Calculated properties

formula  symmetry  expt.  functional  remark  formation energy per atom [eV per atom]
Al1 S6 Ti2 Tl1  Pmm2  -  PBE  doubtful: it relaxed to a cell whose proportions differ from the given one's by over 8%  -0.9
K3 Nb1 O9 Ta2  P-3m1  -  PBE  -  -2.6
ThPtSn  F-43m  -  SCAN  -  -1.3
Ga1 Nb1 O6 Pb2  P4/mmm  -  PBEsol  -  -2.0
Mg4 Se1 Te3  P-4m2  -  PBEsol+D3(BJ)  doubtful: it includes the strain energy of another functional's geometry  -0.8
C15 ZrCo2  -  formation enthalpy = -107 kJ/mol (298 K, direct synthesis calorimetry)  RPBE  doubtful: it includes the strain energy of another functional's geometry  -0.3
TiFeTe4  P2/m  -  BLYP  not the ground state; doubtful: it includes the strain energy of another functional's geometry  -0.2
Fe1 Ni1 Pd1 Pt1  Pmmm  -  PBE  -  -0.1